DFT results

crystal  space group  system  functional  remark  result  measured
α-cristobalite SiO2(101) slab with single (Q3) silanols at a coverage of 4.9 nm⁻²  -  F atom (in C2H5F4W; bonded to W) of the adsorbed product of the step O-WF5* + BEt3 → O-WEtF4* + BEt2F (earlier: WF6 binds at O-H and loses F as HF), adsorbed at a surface density of 0.61 × 10¹⁴ per cm²  r2SCAN on r2SCAN+rVV10 geometries  the product may have lower forms; less sure, as electrons probably drifted into a level that the hole pulls down  Bader charge of F (with the core hole, counting its charge) 0.06 e; adsorbate's gain of Bader electrons with the core hole (which overstates the charge transfer) 0.15  -
Al(C2H5)(ads) on IrAl(110) with Al/Ir termination  -  -  rev-vdW-DF2  -  net Bader charge on the adsorbate 1.24 e; work function change on adsorption (one adsorbate per 1.02 nm²) -0.41 eV; highest harmonic wavenumber of the adsorbate 2995 cm-1  -
oxygen vacancy near the a-ZrO2/a-Al2O3 interface  -  z = 2.0 Å into a-Al2O3 (z = 0 at interface 2), bonding neighbors: 3 Al, 1 Zr  HISS  one site in one model; includes a wider rearrangement of the stack; not converged with the cell's size; a lower structure may be missing; the same calculation in HSE06 missed its lab check  effective correlation energy U (charge +1) -1.27 eV  -
Cu  Fm-3m, No. 225  freestanding NW (wire axis ∥ [100], D = 0.92 nm), periodic cell containing 21 atoms  PBEsol on rescaled r2SCAN geometries  not checked against measurements  excess energy over the bulk crystal (0 K) 0.615 eV/atom; excess energy per nominal surface area (0 K) 2.01 J/m²  -
aqueous oxidation of the Si-H bond of Si(SiH3)3-H (a cluster model of silicon) by H2O2 with HF  -  concerted oxidation pathway, 3 extra explicit waters, 1 mol L⁻¹ pre-associated etchant  LC-ωPBE-D3(BJ)/SMD//B3LYP-D4  this method missed its lab check; B3LYP-D4 and ωB97M-V disagree, so the saddle may be misplaced  Gibbs energy barrier at 25 °C (largest rise from the reactants or any minimum reached first) 182.0 kJ/mol; log10 of the Eyring rate per bond in s⁻¹ (25 °C, 1 mol/L of preassociated etchant) -19.1  -
amorphous Ga-Zn oxide (Ga:Zn = 2:1)  -  Ga atom (neighbours O at 1.83, 1.84, 1.86 and 1.88 Å; nearest metal Zn at 3.03 Å; 4.47 Å from the defect) at an O vacancy (charge +1; the missing O was bonded to 2 Ga and 1 Zn; nearest metals Ga at 1.6 Å, Zn at 2.0 Å, Ga at 2.5 Å, Zn at 2.9 Å and Ga at 3.1 Å)  DFT-r2SCAN  a learned potential made the glass; this form is never the stable one in HSE06  net s spin on the atom (in its PAW sphere) 0.005 electrons; net p spin on the atom (in its PAW sphere) 0.003 electrons; net d spin on the atom (in its PAW sphere) 0.001 electrons  -
Ir(111) surface  Fm-3m, No. 225  without surface reconstruction  DFT-PBEsol  not checked against measurements  work function 5.65 eV  Ir (fcc, Fm-3m): work function = 5.76 eV ((111) face, listed as experimental)
the reaction COOH* → COH* + O* on Ni(111)  -  -  r2SCAN+rVV10//rev-vdW-DF2  the same calculation in rev-vdW-DF2 missed its lab check  activation barrier from the adsorbed reactant 1.13 eV  -
dissociation of Ni(CO)4* into Ni(CO)3* and CO* on the Ni/Si-terminated NiSi(111) surface precovered with 5.2 Si atoms per nm²  -  1.16 nm² surface supercell  rev-vdW-DF2  this method missed its lab check on clean surfaces' barriers; the surface itself rearranges; an adsorbed state may be short-lived; the barrier may be far too high, as the top wasn't joined to the reactant; no saddle, as the path falls straight to the products  energy of the proposed path's top above the adsorbed reactant 0.29 eV  -
InGaZnO4  P2/m, No. 10  complex formed by a missing O atom and In-site Hf (VO–HfIn), cation-ordered cell, In site with 6 O neighbours (mean In–O 2.19 Å), O site with 1 Ga + 3 In neighbours (mean 2.15 Å), total moment 0 μB at q = +3 and 1 μB at q = +2  DFT-HSE06  one charge is never the lowest (negative U); the pair isn't bound at some charges; such energies were too low in their lab check  vertical photoionization energy (electron release from charge +2) 1.35 eV; vertical emission energy if radiative (hole capture at charge +2) 1.67 eV  -
Hf2CuGe4  Cmcm, No. 63  with b the longest axis and c the shortest  DFT-r2SCAN  -  lattice constant a 3.772 Å; lattice constant b 33.247 Å; lattice constant c 3.755 Å  a = 3.758, b = 32.94, c = 3.749 Å (diffraction, on the paper's own axes)
gas-phase reaction Cr(C2Me2)(CO)5 → Cr(CO)5 + butyne  -  C2Me2: 2-butyne, butyne: 2-butyne  a collision-limit estimate on r2SCAN-D4//PBE0-D3(BJ)  not checked against measurements  log10 of an upper bound on the high-pressure rate constant in s⁻¹ (200 °C) 7.0; log10 of an upper bound on the high-pressure rate constant in s⁻¹ (300 °C) 9.0; log10 of an upper bound on the high-pressure rate constant in s⁻¹ (400 °C) 10.4  -
interstitial Sr solute atom in hydrogenated amorphous silicon carbonitride SiCN:H (39% H)  -  most stable site in each amorphous cell, cell-averaged  PBEsol on r2SCAN geometries  not checked against measurements; the glass is a bond-switching model; a charge between them is left out, as it didn't stay on the guest  transition level above valence band (+2/0) 1.38 eV  -
rutile TiO2  P42/mnm  Pt on Ti's site  r2SCAN with HSE06 band edges  a charge may not be stable  zero phonon line (electron capture at charge +1) 2.59 eV; relaxation energy (electron capture at charge +1) 0.50 eV; mean phonon energy (electron capture at charge +1) 82 meV; lower bound on the Huang Rhys factor (electron capture at charge +1) 6.1; classical barrier to nonradiative capture (electron capture at charge +1) 2.17 eV; emission width at 300 K (electron capture at charge +1) 0.50 eV  -
Ge  Fd-3m, No. 227  Ge vacancy at the 90° Shockley partial dislocation, Burgers vector 1/6⟨112⟩, line along ⟨110⟩, glide plane (111), core structure: glide set, with the double-period reconstruction, one defect per 16.1 Å of line  HSE06 on r2SCAN geometries  the same calculation in r2SCAN missed its lab check in Si; an electronic state is unsure  binding energy to the dislocation (positive if they attract, Fermi level 0.04 eV above the valence band) 1.71 eV; binding energy to the dislocation (positive if they attract, Fermi level 0.61 eV above the valence band) 1.44 eV  -
wurtzite AlN alloyed with Ca and Si at 8.33% and 8.33% of the cation sites, respectively  -  (0001) film, -1% epitaxial strain, one Al40Ca4Si4N48 SQS supercell, single-domain state  DFT-r2SCAN  not checked against measurements  elastic constant C11 370 GPa; elastic constant C12 142 GPa; elastic constant C13 111 GPa; elastic constant C33 356 GPa; elastic constant C44 100 GPa  -